Calculated properties

rigid-ion Morse (force field) run on TiSiO4 [Cmmm], (100) surface, 12.5 Å film finished: γ_surf = 1.93 J/m²
GGA-PBE run on ordered Mg0.25Zn0.75O [Pm-3m], neutral O-site vacancy (next to 2 Mg and 4 Zn), 32-atom cell, from the pure elements (remark: doubtful: it includes the strain energy of another functional's geometry) finished: formation enthalpy = 4.83 eV
GGA-PBEsol run on Ti2SO [Imm2], (010) surface, 9.2 Å film finished: γ_surf = 1.88 J/m²
SevenNet-l3i5 (machine-learned potential) run on Ru4Mn8SiGe3 [P-43m] finished: V/N = 12.7 Å3/atom
r²SCAN run on A15 IrNb3, neutral Ir-site vacancy, 32-atom cell finished: mean radial displacement of the defect's first coordination shell (positive outward) = 0.015 Å, max. displacement of host atoms = 0.015 Å
LAK run on ordered W0.5Mo0.5O3 [Amm2], nanosheet, 2 layers (remark: doubtful) finished: ionization potential = 9.00 eV
DFT-LDA run on rock salt lead telluride (001), 12.9 Å film finished: γ_surf = 0.28 J/m²
GGA-PBEsol run on zinc blende Si0.5Ge0.5 [F-43m] finished: compression modulus = 81 GPa
GGA-PBE run on Ti4FeMnO8 [F-43m] (remark: doubtful) finished: net magnetic moment μ = 0.40 μB/atom
GGA-PBE run on Y2Sc3AlN6 [C2/m] finished: lowest q = 0 optical phonon frequency ν_opt (minus sign if imaginary) = -101.4 cm⁻¹
PET-MAD-S 1.6 (machine-learned potential) run on ordered Ge0.2Si0.8 [Cm], neutral interstitial Cu atom, 30-atom cell, Si-rich finished: formation enthalpy = 1.70 eV
PBE+D3(BJ) run on ordered InAs0.25P0.75 [P-43m] finished: maximum zone-centre vibrational frequency of the computational cell = 312.0 cm⁻¹, mixing energy relative to InP and InAs in the F-43m structure = 5.268 meV atom⁻¹
r²SCAN run on WTaSi4, (010)-oriented film, about 8 Å thick ({001} on the underlying tetragonal axes) finished: E_vac − EF = 4.32 eV
GGA-PBEsol run on Al2Ni [P-3m1] finished: electronic density of states near the Fermi level (within about 0.2 eV) = 0.415 states/eV per atom
GGA-PBE run on ordered Ge0.375Si0.625 [C2/c], neutral Ge-site vacancy (next to 1 Ge and 3 Si), 32-atom cell, Si-rich finished: formation enthalpy = 3.32 eV
HSE run on Al2GaInAs2Sb2 [Fmm2] finished: computed band gap = 0.97 eV
PET-MAD-S 1.6 (machine-learned potential) run on cesium zinc trifluoride [Pm-3m] finished: V/N = 15.0 Å3/atom
DFT-LDA run on beta-germanium nitride [P6_3/m], C-on-N substitution (site 2 of 2), 1 in 16 (remark: doubtful: the moment doesn't fit the electron count, so bands are partly filled on this k-mesh) finished: M_tot per cell = 0.502 μB, maximum spin magnetic moment on a single atom = 0.283 μB
GGA-PBEsol run on MgCdHgTe3 [Imm2], (010) surface, 9.2 Å film finished: conduction band minimum below the vacuum level = 4.00 eV
GGA-PBE run on Sn3Se2S4, Ga substituting for Sn (site 1 of 2) in a sheet, 1 in 12 finished: E_vac − EF = 6.49 eV
GGA-PBEsol run on AlGa5N4As2 [P3m1], neutral native Al interstitial, 36-atom cell, from the pure elements finished: formation enthalpy = 0.31 eV
r²SCAN run on Cs2MnTe2 [C2/c], neutral H interstitial, 30-atom cell, from the pure elements finished: formation enthalpy = 1.06 eV
GGA-PBE run on 3R-tungsten disulfide [R3m], nanosheet, 4 layers finished: computed band gap = 1.03 eV; vs observed: WS2 (R3m): optical gap 2.0 eV (nanostructure, 1 layer, 295 K, photoluminescence)
WC run on ordered Hf0.5Ti0.5Si (010) [P2_1/m], 7.4 Å film finished: electronic density of states near the Fermi level (within about 0.2 eV) = 0.609 states/eV per atom
BLYP run on YLuO3 (11-20) [P3m1], 3.6 Å film finished: conduction band minimum below the vacuum level = 1.21 eV
r²SCAN run on ordered NiGa0.5Al0.5 (110) [Fm-3m], 4.1 Å film finished: electronic density of states near the Fermi level (within about 0.2 eV) = 0.709 states/eV per atom
HSE run on Sc3GaBAl3N8 [Pm] (remark: doubtful: it includes the strain energy of another functional's geometry) finished: mixing energy relative to Sc3Ga2Al3N8 and Sc3B2Al3N8 in the Pm structure = 34.58 meV atom⁻¹
PBE+D3(BJ) run on ordered In0.5Ga0.5S [P6_3mc], nanosheet, 2 layers finished: cleaving energy = 0.30 J/m²
DFT-LDA run on C11b CuHf2, Zr-on-Hf substitution, under -0.8% of biaxial strain in the (001) plane, 25% Zr finished: electronic density of states near the Fermi level (within about 0.4 eV) = 0.617 states/eV per atom
r²SCAN run on ordered InP0.6As0.4 (100) [I-4m2], 8.4 Å film finished: ionization potential = 5.30 eV
PET-OMAD-S (machine-learned potential) run on Ag3Cu2Mg3 [C222] finished: compression modulus = 82 GPa
DFT-LDA run on C1b MnNiSb, Ge-on-Sb substitution, 12.5% Ge finished: electronic density of states near the Fermi level (within about 0.4 eV) = 0.302 states/eV per atom, spin polarization ratio near the Fermi energy = 72.32 %, M_tot per cell = 31 μB, maximum spin magnetic moment on a single atom = 3.905 μB